Computed values

formula; functional; volume [Å³/atom]; lab value
B1 YSe; PBEsol; 23.0; volume 23.19 Å³/atom (diffraction)